First-principles data

We ran DFT (r2SCAN) on β-LiAsSe2 and found that its volume per atom is 22.8 A^3/atom. Experimentally, it has a volume of 21.74 Å³/atom (100 K, diffraction).
We ran DFT (r2SCAN) on CaSO4 (space group I222) and found that its volume per atom is 14.0 A^3/atom. Measurements on CaSO4 (Cmcm) find a volume of 12.71 Å³/atom (diffraction).
We ran DFT (r2SCAN) on strontianite (SrCO3) (space group Pnma) and found that its volume per atom is 12.9 A^3/atom. In experiments on it, the volume is 12.84 Å³/atom (diffraction).
When K4Po3 (space group P63/mmc) is calculated with r2SCAN+rVV10, the volume per atom is 45.7 A^3/atom.
When ZnInSbTe (space group R3m) is calculated with r2SCAN+rVV10, the volume per atom is 31.6 A^3/atom.
We ran DFT (r2SCAN) on SrMg3P (space group Pm-3m) and found that its volume per atom is 27.6 A^3/atom.
When CuAu2NbS4 (space group P-42m) is calculated with DFT (r2SCAN), the volume per atom is 23.9 A^3/atom.
We ran DFT (r2SCAN) on CeThO4 (space group R-3m) and found that its volume per atom is 14.0 A^3/atom.
When Zn2Pt3O8 (space group P-1) is calculated with DFT (r2SCAN), the volume per atom is 11.7 A^3/atom.
When YScSe2 (space group P63/mmc) is calculated with DFT (r2SCAN), the volume per atom is 22.5 A^3/atom.
We ran vdW-DF-cx on ThAl2C2 (space group P-3m1) and found that its volume per atom is 13.6 A^3/atom.
We ran DFT (r2SCAN) on LiV2ReO9 (space group P3m1) and found that its volume per atom is 19.2 A^3/atom.
We ran r2SCAN+rVV10 on Cs2CuSbCl6 (space group Fm-3m) and found that its volume per atom is 27.4 A^3/atom.
We ran DFT (r2SCAN) on Sc2TaMoC4 (space group P63/mmc) and found that its volume per atom is 11.4 A^3/atom.
When BaSrBiTaO6 (space group P21) is calculated with hybrid DFT (HSE06), the volume per atom is 16.2 A^3/atom.
We ran DFT (r2SCAN) on CaIn6P6 (space group R-3m) (no spin) and found that its volume per atom is 25.5 A^3/atom.